orthorhombic SnSi3O8 [Immm] (-1.5% uniaxial deformation along [100]) was studied in r2SCAN, where its mean atomic volume equals 8.8 Å^3/atom.
monoclinic VHfSe3Te [Pm] was studied in rev-vdW-DF2, where its mean atomic volume equals 23.6 Å^3/atom.
Hg4Zn4SeSTe6 [P1] (+2.4% biaxial strain in the (001) plane) was studied in r2SCAN, where its mean atomic volume equals 30.8 Å^3/atom.
Within PBEsol, stannite Cu2ZnSiS4 [I-42m] (+1.6% biaxial strain in the (110) plane) is found to have a mean atomic volume of 17.9 Å^3/atom. Experimentally, unstrained Cu2ZnSiS4 (Pmn21) has a volume of 18.26 Å³/atom (296 K, diffraction).
Within SevenNet-0 (machine-learned potential), orthorhombic Fe3Pt2PdNi6 [Pmm2] (at 7.5 GPa) is found to have a mean atomic volume of 11.7 Å^3/atom.
Within SevenNet-l3i5 (machine-learned potential), CrPt7 [I4/mmm] (+1.5% uniaxial strain along [001]) is found to have a mean atomic volume of 15.5 Å^3/atom.
Ca4MgIn3 [R-3m] was studied in rev-vdW-DF2, where its mean atomic volume equals 28.7 Å^3/atom.
trigonal LuScSe2 [P-3m1] was studied in PET-OMat-S (machine-learned potential), where its mean atomic volume equals 21.6 Å^3/atom.